Hg3I2S2 (I213, No. 199) by HSE06+D3 => calculated smallest valence-to-conduction band separation at the same k-point 2.61 eV, mass per unit volume 7.11 g/cc, signed distance to the hull of all other phases (positive above) 5 meV atom⁻¹ [lab value: Hg3I2S2 (orthorhombic, Imma): density = 7.045 g/cm³ (X-ray density)]
AlGdSi (I41md, No. 109) by r2SCAN => elastic shear modulus 62 GPa, E-modulus 152 GPa
Hf2N4Ti (Fd-3m, No. 227) by r2SCAN+rVV10 => total magnetic moment per atom 0.00 Bohr magnetons per atom
As2Rb2Sn (Ibam, No. 72) by PBE => volume per atom 38.0 Å³ per atom [lab value: volume = 36.15 Å³/atom (diffraction)]
europium disilicide (EuSi2) (I41/amd, No. 141) by r2SCAN => total magnetic moment per atom 0.00 Bohr magnetons per atom
V3S (I-42m) by r2SCAN => E_form -0.62 eV/atom
aluminum thiophosphate (AlPS4) (P-42c, No. 112) by DD-RSH-CAM => calculated DD-RSH-CAM direct–fundamental gap difference Eg,dir − Eg 0.40 eV
Cl6FeIr (P-31c, No. 163) by r2SCAN+U+rVV10 => calculated E_gap 1.22 eV
B6Ta5 (Cmmm, No. 65) by PBE => mass per unit volume 13.60 g/cc, signed distance to the hull of all other phases (positive above) -1 meV atom⁻¹, E_coh 7.90 eV/atom, electronic DOS g(EF) 0.25 per eV per atom
Cl3IrTe6 (R-3c, No. 167) by r2SCAN+rVV10 => volume per atom 29.1 Å³ per atom
F3LiNi (R-3, No. 148) by r2SCAN+rVV10 => E_form -2.62 eV/atom
MnCr2O5 (Cc) by r2SCAN+U => mass per unit volume 5.06 g/cc, signed distance to the hull of all other phases (positive above) 28 meV atom⁻¹
HgFe2OF5 (I-4m2) by r2SCAN+U => mass per unit volume 4.95 g/cc
Mn3NaO6Sb (C2, No. 5) by r2SCAN+U (remark: the magnetic order is undecided) => total magnetic moment per atom 0.45 Bohr magnetons per atom
tin selenide (SnSe) (P-3m1, No. 164) by vdW-DF-cx => total magnetic moment per atom 0.00 Bohr magnetons per atom
Hf4Li2O9 (C2/m, No. 12) by HSE06 => total magnetic moment per atom 0.00 Bohr magnetons per atom